Computed values

Task: estimate the vdW-DF2 result for BaRaCaSeO6 in F-43m (remark: without LO-TO splitting).
Answer: highest zone-center phonon frequency 597 cm⁻¹

Q: What does PBEsol give for In3Al2GaSb6 in P31m (remark: without LO-TO splitting)?
A: The highest zone-center phonon frequency is 297 cm⁻¹.

Task: estimate the rVV10 result for Si3H12GaN in R3m (remark: without LO-TO splitting).
Answer: highest zone-center phonon frequency 2220 cm⁻¹

Task: estimate the SOGGA result for Cu2HgSiSTe2Se in Cm (+1.2% shear strain between [001] and [010]) (remark: without LO-TO splitting).
Answer: highest zone-center phonon frequency 453 cm⁻¹

Task: estimate the PBEsol result for sodium tetraiodoindate in I-4 (remark: doubtful: it relaxed to a cell whose proportions differ from the given one's by over 8%; without LO-TO splitting).
Answer: highest zone-center phonon frequency 183 cm⁻¹

Task: estimate the PET-OMat-S (machine-learned potential) result for FeCu4S4 in I-42m (at 4.5 GPa) (remark: without LO-TO splitting).
Answer: highest zone-center phonon frequency 361 cm⁻¹

Task: estimate the r2SCAN result for copper indium telluride in Pmn2_1 (remark: without LO-TO splitting).
Answer: highest zone-center phonon frequency 186 cm⁻¹

Task: estimate the SevenNet-0 (machine-learned potential) result for Ca3InO in Pm-3m (remark: without LO-TO splitting).
Answer: highest zone-center phonon frequency 227 cm⁻¹

Q: What does PET-OMAD-S+D3(BJ) (machine-learned potential) give for In2Ga4NP4As in P1 (+1% biaxial strain in the (100) plane) (remark: without LO-TO splitting)?
A: The highest zone-center phonon frequency is 535 cm⁻¹.

Q: What does HISS give for Cu2CdSiSeTe3 in Cm (-1% uniaxial strain along [100]) (remark: without LO-TO splitting)?
A: The highest zone-center phonon frequency is 404 cm⁻¹.

Q: What does SevenNet-l3i5 (machine-learned potential) give for PdO2 in Pa-3 (remark: without LO-TO splitting)?
A: The highest zone-center phonon frequency is 770 cm⁻¹.

Q: What does MACE-MPA-0 (machine-learned potential) give for Zn2In2O5 in R3m (remark: without LO-TO splitting)?
A: The highest zone-center phonon frequency is 640 cm⁻¹.

Task: estimate the HISS result for alpha-TiAu (remark: without LO-TO splitting).
Answer: highest zone-center phonon frequency 320 cm⁻¹

Task: estimate the MACE-MPA-0 (machine-learned potential) result for Tl2Au2Se3S in Amm2 (+2.4% uniaxial strain along [010], other dimensions held) (remark: without LO-TO splitting).
Answer: highest zone-center phonon frequency 290 cm⁻¹

Q: What does PET-MAD-S 1.6 (machine-learned potential) give for MgSc3Ir2 in P4/mmm (remark: without LO-TO splitting)?
A: The highest zone-center phonon frequency is 313 cm⁻¹.

Q: What does PET-OMAD-S (machine-learned potential) give for Ga4AlAs5 in I-4 (remark: without LO-TO splitting)?
A: The highest zone-center phonon frequency is 336 cm⁻¹.

Task: estimate the HSE06 result for Cu3Au-type Au3Li (remark: without LO-TO splitting).
Answer: highest zone-center phonon frequency 285 cm⁻¹

Q: What does PET-OMat-S (machine-learned potential) give for Cs2CdSnBr6 in Fm-3m (remark: without LO-TO splitting)?
A: The highest zone-center phonon frequency is 156 cm⁻¹.

Task: estimate the HSE06 result for BaPdSnSi2 in I4mm (+3% shear strain between [001] and [110]) (remark: without LO-TO splitting).
Answer: highest zone-center phonon frequency 283 cm⁻¹

Task: estimate the r2SCAN result for ReAlSi in I4mm (remark: without LO-TO splitting).
Answer: highest zone-center phonon frequency 482 cm⁻¹

Task: estimate the PET-MAD-S 1.6 (machine-learned potential) result for Al7P2As3Sb2 in R3m (+3% biaxial strain in the (10-10) plane) (remark: without LO-TO splitting).
Answer: highest zone-center phonon frequency 410 cm⁻¹

Q: What does PBEsol give for PbTe3 in P4/mmm (remark: without LO-TO splitting)?
A: The highest zone-center phonon frequency is 137 cm⁻¹.

Task: estimate the rVV10 result for tetradymite-type Bi2Te2Se in R-3m (+1.5% uniaxial strain along [1-100]) (remark: without LO-TO splitting).
Answer: highest zone-center phonon frequency 140 cm⁻¹
As measured, unstrained Bi2Te2Se (R-3m) has a highest zone-centre phonon of 157.7 cm⁻¹ (8 K, Raman scattering).

Task: estimate the SevenNet-l3i5 (machine-learned potential) result for KZrAsO5 in C2/c (remark: without LO-TO splitting).
Answer: highest zone-center phonon frequency 863 cm⁻¹